First-principles data

compound, symmetry, case, method, remark, result, expt.
hexagonal close-packed Lu, -, -, r²SCAN, doubtful, density of states within about 0.2 eV of the Fermi level 1.665 states/eV per atom, -
AlB2-type NbB2, P6/mmm, at 2 GPa, r²SCAN, -, "density of states within about 0.2 eV of the Fermi level 0.333 states/eV per atom; mean Fermi velocity 8.494 10⁵ m/s; Drude plasma energy (mean over directions) 8.669 eV; Drude plasma energy (in the basal plane) 8.526 eV; Drude plasma energy (along c) 8.949 eV; resistivity times mean free path, ρλ (mean over directions) 6.013 10⁻¹⁶ Ω m²", -
rhombohedral Sb, R-3m, +1% biaxial strain in the (0001) plane, optB88-vdW, doubtful, density of states within about 0.2 eV of the Fermi level 0.055 states/eV per atom, -
AlB2-type TaB2, -, -, revPBE, -, "density of states within about 0.2 eV of the Fermi level 0.346 states/eV per atom; mean Fermi velocity 8.639 10⁵ m/s; Drude plasma energy (mean over directions) 9.148 eV; Drude plasma energy (in the basal plane) 9.021 eV; Drude plasma energy (along c) 9.395 eV; resistivity times mean free path, ρλ (mean over directions) 5.763 10⁻¹⁶ Ω m²", -
Ir3Si, "Pm-3m, cubic", with the lattice vectors of Ni3Si, revPBE, -, density of states within about 0.2 eV of the Fermi level 0.666 states/eV per atom, -
α-Ti, "P63/mmc, hexagonal", 5 GPa, LDA, -, density of states within about 0.2 eV of the Fermi level 1.014 states/eV per atom; mean Fermi velocity 2.666 10⁵ m/s, -
hexagonal close-packed Zn, -, -, PBE, -, density of states within about 0.2 eV of the Fermi level 0.184 states/eV per atom; mean Fermi velocity 15.03 10⁵ m/s, -
WTiN, "Pmn21, orthorhombic", -, AM05+SOC, -, density of states within about 0.2 eV of the Fermi level 0.497 states/eV per atom, -
TiRuAgGa, I-4m2, on the lattice of TiRuAgAl, PBE, -, density of states within about 0.2 eV of the Fermi level 0.643 states/eV per atom; mean Fermi velocity 3.575 10⁵ m/s, -
C15 ZrMo2, -, 10 GPa, r²SCAN, -, "density of states within about 0.2 eV of the Fermi level 0.494 states/eV per atom; Drude plasma energy (mean over directions) 5.343 eV; resistivity times mean free path, ρλ (mean over directions) 11.33 10⁻¹⁶ Ω m²", -
fluorite-type AuGa2, -, -, r²SCAN, -, "density of states within about 0.2 eV of the Fermi level 0.292 states/eV per atom; mean Fermi velocity 11.58 10⁵ m/s; Drude plasma energy (mean over directions) 7.728 eV; resistivity times mean free path, ρλ (mean over directions) 10.51 10⁻¹⁶ Ω m²", -
SrIr2, "Fd-3m, cubic", -, PBE, -, density of states within about 0.2 eV of the Fermi level 1.099 states/eV per atom, -
WC-type NbN, P-6m2, at 3 GPa, PBEsol, -, "density of states within about 0.2 eV of the Fermi level 0.119 states/eV per atom; Drude plasma energy (mean over directions) 1.692 eV; Drude plasma energy (in the basal plane) 1.806 eV; resistivity times mean free path, ρλ (mean over directions) 55.39 10⁻¹⁶ Ω m²; resistivity times mean free path, ρλ (in the basal plane) 49.59 10⁻¹⁶ Ω m²; resistivity times mean free path, ρλ (along c) 72.30 10⁻¹⁶ Ω m²", "NbN (Fm-3m): plasma energy = 8.89 eV (film, Drude-Lorentz fit to a published dielectric function), plasma energy = 7.17 eV (film, 295 K, Drude-Lorentz fit to published optical spectra)"
Cd3Se2Te, "P-3m1, trigonal", -, AM05, -, density of states within about 0.2 eV of the Fermi level 0.222 states/eV per atom, -
CaRu2Ge2, "I4/mmm, tetragonal", -, LDA, -, density of states within about 0.2 eV of the Fermi level 0.473 states/eV per atom, -
PtCuAl3, P3m1, -, PBEsol, -, "density of states within about 0.2 eV of the Fermi level 0.201 states/eV per atom; Drude plasma energy (mean over directions) 5.378 eV; Drude plasma energy (in the basal plane) 5.630 eV; Drude plasma energy (along c) 4.837 eV; resistivity times mean free path, ρλ (mean over directions) 16.11 10⁻¹⁶ Ω m²; resistivity times mean free path, ρλ (in the basal plane) 14.86 10⁻¹⁶ Ω m²", -
Ti2ZrC3, "P-3m1, trigonal", -, r²SCAN, -, "density of states within about 0.2 eV of the Fermi level 0.133 states/eV per atom; Drude plasma energy (mean over directions) 3.678 eV; Drude plasma energy (in the basal plane) 3.622 eV; Drude plasma energy (along c) 3.788 eV; resistivity times mean free path, ρλ (mean over directions) 24.93 10⁻¹⁶ Ω m²; resistivity times mean free path, ρλ (in the basal plane) 26.13 10⁻¹⁶ Ω m²", -
delta-TiH2, "Fm-3m, cubic", -, r2SCAN+rVV10, -, density of states within about 0.2 eV of the Fermi level 0.543 states/eV per atom; mean Fermi velocity 1.997 10⁵ m/s, -
AgAl3, "P-6m2, hexagonal", -, PBEsol, -, "density of states within about 0.2 eV of the Fermi level 0.328 states/eV per atom; mean Fermi velocity 10.30 10⁵ m/s; Drude plasma energy (mean over directions) 8.789 eV; Drude plasma energy (in the basal plane) 8.726 eV; Drude plasma energy (along c) 8.912 eV; resistivity times mean free path, ρλ (mean over directions) 7.829 10⁻¹⁶ Ω m²", -
Ag, Fm-3m, -, LDA, -, "density of states within about 0.2 eV of the Fermi level 0.256 states/eV per atom; mean Fermi velocity 14.37 10⁵ m/s; Drude plasma energy (mean over directions) 9.369 eV; resistivity times mean free path, ρλ (mean over directions) 8.155 10⁻¹⁶ Ω m²", plasma energy = 9.2 eV (optical constants)
NbZn2, "Fd-3m, cubic", with the lattice vectors of ZrZn2, r²SCAN, -, density of states within about 0.2 eV of the Fermi level 0.451 states/eV per atom, -
Ba2PdO3, Immm, -, PBEsol, -, density of states within about 0.2 eV of the Fermi level 0.148 states/eV per atom; shear modulus (Hill average) 47.60 GPa; Young's modulus (Hill average) 123.3 GPa; Poisson's ratio (Hill average) 0.295; longitudinal speed of sound in a polycrystal 4.834 km/s; transverse speed of sound in a polycrystal 2.608 km/s, -
PdAgSn2, "P-3m1, trigonal", with the lattice vectors of PdNiSn2, optB86b-vdW, -, density of states within about 0.2 eV of the Fermi level 0.301 states/eV per atom; mean Fermi velocity 10.99 10⁵ m/s, -
TiWN2, "P-6m2, hexagonal", -, r²SCAN, -, "density of states within about 0.2 eV of the Fermi level 0.155 states/eV per atom; mean Fermi velocity 2.597 10⁵ m/s; Drude plasma energy (mean over directions) 1.651 eV; Drude plasma energy (in the basal plane) 1.846 eV; resistivity times mean free path, ρλ (mean over directions) 51.74 10⁻¹⁶ Ω m²; resistivity times mean free path, ρλ (in the basal plane) 43.51 10⁻¹⁶ Ω m²", -
ScPt2Sn, Fm-3m, -, PBEsol, -, density of states within about 0.2 eV of the Fermi level 0.516 states/eV per atom; mean Fermi velocity 6.477 10⁵ m/s; elastic constant C11 157.5 GPa; elastic constant C12 165.1 GPa; elastic constant C44 58.05 GPa, -
TaCo2Al, P4/mmm, -, r²SCAN, -, density of states within about 0.2 eV of the Fermi level 0.647 states/eV per atom; mean Fermi velocity 4.033 10⁵ m/s; shear modulus (Hill average) 105.7 GPa; Young's modulus (Hill average) 273.2 GPa; elastic constant C11 344.4 GPa; elastic constant C12 162.5 GPa, -
Na, "Im-3m, cubic", -, PBEsol+SOC, -, density of states within about 0.2 eV of the Fermi level 0.457 states/eV per atom; mean Fermi velocity 10.65 10⁵ m/s, -
rock-salt ZrC, Fm-3m, +3% biaxial strain in the (001) plane, LDA, -, "density of states within about 0.2 eV of the Fermi level 0.149 states/eV per atom; energy relative to the unstrained cell 35.77 meV/atom; mean in-plane stress, positive in tension 14.94 GPa", -
B2 MgSc, "Pm-3m, cubic", -, PBEsol, -, "density of states within about 0.2 eV of the Fermi level 1.219 states/eV per atom; Drude plasma energy (mean over directions) 4.295 eV; resistivity times mean free path, ρλ (mean over directions) 9.924 10⁻¹⁶ Ω m²", -
TiWRuAg, "P4mm, tetragonal", -, LDA, -, density of states within about 0.2 eV of the Fermi level 0.583 states/eV per atom; mean Fermi velocity 3.314 10⁵ m/s, -
face-centered cubic Au, -, 2 GPa, r²SCAN, -, "density of states within about 0.2 eV of the Fermi level 0.268 states/eV per atom; mean Fermi velocity 14.27 10⁵ m/s; Drude plasma energy (mean over directions) 9.195 eV; resistivity times mean free path, ρλ (mean over directions) 8.447 10⁻¹⁶ Ω m²", Au (Fm-3m) at ambient pressure: plasma energy = 9.03 eV
TiTaGe2, "R-3m, rhombohedral", -, PBE, -, density of states within about 0.2 eV of the Fermi level 0.614 states/eV per atom; mean Fermi velocity 4.003 10⁵ m/s; shear modulus (Hill average) 51.45 GPa; Young's modulus (Hill average) 136.2 GPa; elastic constant C11 196.1 GPa; elastic constant C12 76.09 GPa, -